First-principles data

Within r2SCAN+D4, Cd(NH₃)₂F₂ (space group C2/m) is found to have a formation enthalpy of -0.99 eV atom⁻¹.
MnNiAl2 (space group R-3m) was studied in r2SCAN, where its formation enthalpy equals -0.45 eV atom⁻¹.
Rb2ThO3 (space group Immm) was studied in r2SCAN+rVV10, where its formation enthalpy equals -2.62 eV atom⁻¹.
SrGaAlSiO₆ (space group P2₁/c) was studied in r2SCAN, where its formation enthalpy equals -2.94 eV atom⁻¹.
TlSn₃₀TcSe₃₂ (space group P1) was studied in r2SCAN+rVV10, where its formation enthalpy equals -0.45 eV atom⁻¹.
Within r2SCAN, Au₂Hf₂Ti₂N₃ (space group P3̄m1) (without spin polarization) is found to have a formation enthalpy of -1.38 eV atom⁻¹.
Within HSE06, ordered Hg₀.₅Zn₀.₅Te (space group I4̄2d) is found to have a formation enthalpy of -0.45 eV atom⁻¹.
PdAu₁₇In₃₆H (space group Pmm2) (without spin polarization) was studied in r2SCAN, where its formation enthalpy equals -0.30 eV atom⁻¹.
V₃Ni₁₀Cu₅Pb₂ (space group P4̄m2) was studied in r2SCAN, where its formation enthalpy equals -0.07 eV atom⁻¹.
Within r2SCAN, NiGe₂ (space group P4/mbm) is found to have a formation enthalpy of -0.10 eV atom⁻¹.
Within r2SCAN, Sc7Pd40BeSn8 (space group I4/mmm) is found to have a formation enthalpy of -0.65 eV atom⁻¹.
Within r2SCAN, Zn₇In₂Te₉ (space group P3m1) is found to have a formation enthalpy of -0.51 eV atom⁻¹.
Ta₃Au (space group P4/nmm) (without spin polarization) was studied in r2SCAN, where its formation enthalpy equals -0.10 eV atom⁻¹.
Within HSE06, CaLaAlGeN4 (space group P21) is found to have a formation enthalpy of -0.97 eV atom⁻¹.
Within r2SCAN+rVV10, Hg₂Cd₉ (space group P6̄m2) is found to have a formation enthalpy of 0.01 eV atom⁻¹.
In experiments on HfAl3 (I4/mmm), the formation enthalpy is -148 kJ/mol (give or take 0.021, at 300 K, by direct drop calorimetry). L12 HfAl₃ was studied in r2SCAN, where its formation enthalpy equals -0.41 eV atom⁻¹.
Li2Pd2In (space group R-3m) was studied in r2SCAN+rVV10, where its formation enthalpy equals -0.49 eV atom⁻¹.
CaSn₃O₇ (space group P1̄) was studied in HSEsol, where its formation enthalpy equals -1.97 eV atom⁻¹.
Within r2SCAN+rVV10, V7Te10 (space group C2/m) is found to have a formation enthalpy of -0.55 eV atom⁻¹.
Within r2SCAN, LiBaAl₃N₄ (space group P4₂/m) is found to have a formation enthalpy of -1.28 eV atom⁻¹.
LiAlGeTe4 (space group I-4) was studied in r2SCAN+rVV10, where its formation enthalpy equals -0.47 eV atom⁻¹.
CsRb₂Bi₂Nb₃O₁₂ (space group R3̄m) was studied in r2SCAN, where its formation enthalpy equals -2.28 eV atom⁻¹.
Within r2SCAN+rVV10, Li₄Sr₄Sb₃As (space group Pmn2₁) is found to have a formation enthalpy of -1.15 eV atom⁻¹.
Mn₂SnO₆ (space group P3̄1m) was studied in r2SCAN, where its formation enthalpy equals -1.96 eV atom⁻¹.
Within r2SCAN, CaMg₃Si₄O₁₂ (space group P2/c) is found to have a formation enthalpy of -3.12 eV atom⁻¹.
Within r2SCAN, Ir4Cu2Ga9 (space group P31m) (no spin) is found to have a formation enthalpy of -0.39 eV atom⁻¹.
KCu₆O₈ (space group Pmmm) was studied in r2SCAN, where its formation enthalpy equals -0.81 eV atom⁻¹.
NiCd₄ (space group Im3̄m) was studied in revTPSS, where its formation enthalpy equals 0.09 eV atom⁻¹.
Within r2SCAN, CsHf4N5 (space group R-3m) is found to have a formation enthalpy of -1.62 eV atom⁻¹.
Within r2SCAN, AgPS (space group Pnma) is found to have a formation enthalpy of -0.16 eV atom⁻¹.
Within r2SCAN, LiCu₅As₂S₈ (space group Pm) is found to have a formation enthalpy of -0.40 eV atom⁻¹.
HfZr₄Ge₃ (space group I4/mcm) was studied in PBEsol, where its formation enthalpy equals -0.82 eV atom⁻¹.